[PET-MAD-S 1.6 (machine-learned potential)] zinc-blende AlP (F-43m), at 6 GPa: volume = 19.2 Å³ per atom
[DFT-PBEsol] WVN2 (P-6m2): min. optical phonon freq. at Γ (imag. as negative) = 214.9 cm-1, basal-plane ρ_e-ph at 300 K = 14.42 μΩ·cm, phonon resistivity ρ_ph parallel to c at T = 300 K = 11.05 μΩ·cm, electron-phonon coupling constant λ = 0.403, mean free path l_e of conduction electrons at 300 K = 6.841 nm
[PET-OMat-S (machine-learned potential)] In2GaAsSb2 (I-4m2): elastic constant C44 = 29.44 GPa, VRH Poisson's ratio = 0.276, Vickers hardness (empirical model) = 3.334 GPa, speed of sound (longitudinal, polycrystalline) = 3.655 km s⁻¹, shear sound speed (polycrystalline) = 2.033 km s⁻¹, θ_D^el = 212.3 K
[DFT-PBEsol] In2AlP3 (I-4m2): volume = 23.6 Å³ per atom
[DFT-PBEsol] Nb2AsP (P-6m2): volume = 16.3 Å³ per atom
[DFT-PBEsol] Zr2CN (R3m) (remark: doubtful): c-axis length = 17.19 angstrom
[DFT (LDA)] Na (Im-3m), at 4 GPa: volume = 25.4 Å³ per atom; vs experiment: Na (Im-3m) at ambient pressure: volume 37.71 Å³/atom (5 K, diffraction)
[PET-MAD-S 1.6 (machine-learned potential)] HfNiSn half-Heusler: volume = 18.6 Å³ per atom; vs experiment: volume 18.76 Å³/atom (diffraction)
[PET-OMat-S (machine-learned potential)] ScAlN2 (P-4m2), +1.5% biaxial strain in the (100) plane, other dimensions held: E_strained − E_unstrained = 6.538 meV atom⁻¹, mean in-plane normal stress in the tension-positive convention = 5.365 GPa
[PET-OMAD-S (machine-learned potential)] rock-salt SrS: volume = 26.6 Å³ per atom; vs experiment: volume 27.26 Å³/atom (diffraction)
[DFT-PBEsol] Heusler HfPd2Al: near-Fermi-level density of states (DOS, window half-width ≈ 0.2 eV) = 0.583 states/eV per atom, average Fermi velocity = 4.679 10⁵ m/s
[PET-OMat-S (machine-learned potential)] VGeSi (P4/nmm): shear modulus (VRH average) = 96.58 GPa, Hill Young's modulus E_H = 236.7 GPa, elastic constant C11 = 214.8 GPa, elastic constant C12 = 151.6 GPa, elastic constant C13 = 81.05 GPa, elastic constant C33 = 238.7 GPa